La3Mn4Sn4 in Immm, no. 71 was studied in r²SCAN+DMFT at 600 K with a fixed double counting, paramagnetic, where its paramagnetic DMFT band gap equals 0.0 eV, its maximum DMFT instantaneous local moment √⟨m_z²⟩ equals 3.84 μB and its maximum persistent local magnetic moment along one axis in the paramagnetic state (DMFT) equals 3.73 μB.
Within r²SCAN+DMFT at 600 K with a fixed double counting, paramagnetic, Ti3Ge in I-4, no. 82 is found to have a paramagnetic DMFT band gap of 0.0 eV, a DMFT mass enhancement 1/Z of 1.21, a Sommerfeld constant per formula unit calculated within DMFT of 11.0 mJ/(mol K²), a maximum DMFT instantaneous local moment √⟨m_z²⟩ of 1.63 μB and a maximum persistent local magnetic moment along one axis in the paramagnetic state (DMFT) of 0.16 μB.
Co3Pt2 in Fdd2 was studied in PBEsol+DMFT at 600 K with a fixed double counting, paramagnetic, where its paramagnetic DMFT band gap equals 0.0 eV, its DMFT mass enhancement 1/Z equals 2.62, its Sommerfeld constant per formula unit calculated within DMFT equals 102.3 mJ/(mol K²), its maximum DMFT instantaneous local moment √⟨m_z²⟩ equals 1.79 μB and its maximum persistent local magnetic moment along one axis in the paramagnetic state (DMFT) equals 1.24 μB.
Zr2VC3 in Immm, no. 71 was studied in PBEsol+DMFT at 600 K with a fixed double counting, paramagnetic, where its paramagnetic DMFT band gap equals 0.0 eV, its DMFT mass enhancement 1/Z equals 1.14, its Sommerfeld constant per formula unit calculated within DMFT equals 6.6 mJ/(mol K²), its maximum DMFT instantaneous local moment √⟨m_z²⟩ equals 1.75 μB and its maximum persistent local magnetic moment along one axis in the paramagnetic state (DMFT) equals 0.15 μB.
FeCo4 in I4/m, no. 87 was studied in r²SCAN+DMFT at 600 K with a fixed double counting, paramagnetic, where its paramagnetic DMFT band gap equals 0.0 eV, its maximum DMFT instantaneous local moment √⟨m_z²⟩ equals 2.58 μB and its maximum persistent local magnetic moment along one axis in the paramagnetic state (DMFT) equals 2.23 μB.
Within r²SCAN+DMFT at 600 K with a fixed double counting, paramagnetic, Co5Ge3 in C2/c, no. 15 is found to have a paramagnetic DMFT band gap of 0.0 eV, a maximum DMFT instantaneous local moment √⟨m_z²⟩ of 1.44 μB and a maximum persistent local magnetic moment along one axis in the paramagnetic state (DMFT) of 0.36 μB.
Within r²SCAN+DMFT at 600 K with a fixed double counting, paramagnetic, L21 Co2ZrAl is found to have a paramagnetic DMFT band gap of 0.0 eV and an instantaneous local moment from dynamical mean-field theory of 1.407 μB.
Sc2Rh5BeB2 in P4/mbm, no. 127 (double counting: fixed, bands: pbesol, kelvin: 600) was studied in PBEsol+DMFT at 600 K with a fixed double counting, paramagnetic, where its paramagnetic DMFT band gap equals 0.0 eV, its DMFT mass enhancement 1/Z equals 1.07, its Sommerfeld constant per formula unit calculated within DMFT equals 8.1 mJ/(mol K²), its long-time μ_loc (DMFT) equals 0.06 μB and its instantaneous local moment from dynamical mean-field theory equals 1.238 μB.
Within r²SCAN+DMFT at 600 K with a fixed double counting, paramagnetic, HfTi2N in Cmmm, no. 65 is found to have a paramagnetic DMFT band gap of 0.0 eV, a DMFT mass enhancement 1/Z of 1.10, a Sommerfeld constant per formula unit calculated within DMFT of 3.6 mJ/(mol K²), a maximum DMFT instantaneous local moment √⟨m_z²⟩ of 1.54 μB and a maximum persistent local magnetic moment along one axis in the paramagnetic state (DMFT) of 0.00 μB.
MgCoZn in P4122, no. 91 (double counting: fixed, bands: r2scan, kelvin: 600) was studied in r²SCAN+DMFT at 600 K with a fixed double counting, paramagnetic, where its paramagnetic DMFT band gap equals 0.0 eV, its DMFT mass enhancement 1/Z equals 1.50, its Sommerfeld constant per formula unit calculated within DMFT equals 8.1 mJ/(mol K²), its maximum persistent local magnetic moment along one axis in the paramagnetic state (DMFT) equals 0.30 μB and its maximum DMFT instantaneous local moment √⟨m_z²⟩ equals 1.36 μB.
Within PBEsol+DMFT at 600 K with a fixed double counting, paramagnetic, Zr2VMn3 in P63/mmc, no. 194 (double counting: fixed, bands: pbesol, kelvin: 600) is found to have a paramagnetic DMFT band gap of 0.0 eV, a DMFT mass enhancement 1/Z of 2.20, a Sommerfeld constant per formula unit calculated within DMFT of 46.5 mJ/(mol K²), a maximum persistent local magnetic moment along one axis in the paramagnetic state (DMFT) of 1.22 μB and a maximum DMFT instantaneous local moment √⟨m_z²⟩ of 2.46 μB.
Within PBEsol+DMFT at 600 K with a fixed double counting, paramagnetic, Co3Ni in P63/mmc, no. 194 is found to have a paramagnetic DMFT band gap of 0.0 eV, a DMFT mass enhancement 1/Z of 2.33, a Sommerfeld constant per formula unit calculated within DMFT of 88.2 mJ/(mol K²), a maximum DMFT instantaneous local moment √⟨m_z²⟩ of 1.64 μB and a maximum persistent local magnetic moment along one axis in the paramagnetic state (DMFT) of 0.87 μB.
Dy3CoO6 in Cmc21, no. 36 (double counting: following, bands: pbesol, kelvin: 600) was studied in PBEsol+DMFT at 600 K with no U on the anions, paramagnetic (remark: 4f levels left out; 4f moments left out), where its paramagnetic DMFT band gap equals 1.5 eV, its maximum persistent local magnetic moment along one axis in the paramagnetic state (DMFT) equals 3.50 μB and its maximum DMFT instantaneous local moment √⟨m_z²⟩ equals 3.56 μB.
Within r²SCAN+DMFT at 600 K with J = 0.2 eV, paramagnetic, AlRu2O6 in P42/mnm, no. 136 (j: 0.2, double counting: following, bands: r2scan, kelvin: 600) is found to have a paramagnetic DMFT band gap of 0.0 eV, a DMFT mass enhancement 1/Z of 1.39, a Sommerfeld constant per formula unit calculated within DMFT of 31.7 mJ/(mol K²), a maximum persistent local magnetic moment along one axis in the paramagnetic state (DMFT) of 0.38 μB and a maximum DMFT instantaneous local moment √⟨m_z²⟩ of 1.57 μB.
Within PBEsol+DMFT at 600 K with a fixed double counting, paramagnetic, Ti2AsH in Cmcm, no. 63 is found to have a paramagnetic DMFT band gap of 0.0 eV, a DMFT mass enhancement 1/Z of 1.22, a Sommerfeld constant per formula unit calculated within DMFT of 3.7 mJ/(mol K²), a maximum DMFT instantaneous local moment √⟨m_z²⟩ of 1.65 μB and a maximum persistent local magnetic moment along one axis in the paramagnetic state (DMFT) of 0.12 μB.
Within PBEsol+DMFT at 600 K with no U on the anions and a fixed double counting, paramagnetic, MnP-type FeAs in Pnma, no. 62 (double counting: fixed, bands: pbesol, kelvin: 600) is found to have a paramagnetic DMFT band gap of 0.0 eV, a DMFT mass enhancement 1/Z of 1.94, a Sommerfeld constant per formula unit calculated within DMFT of 16.0 mJ/(mol K²), a maximum persistent local magnetic moment along one axis in the paramagnetic state (DMFT) of 0.68 μB and a maximum DMFT instantaneous local moment √⟨m_z²⟩ of 1.83 μB. Experimentally, FeAs (Pnma) has a band gap of 0 eV (metallic, no gap).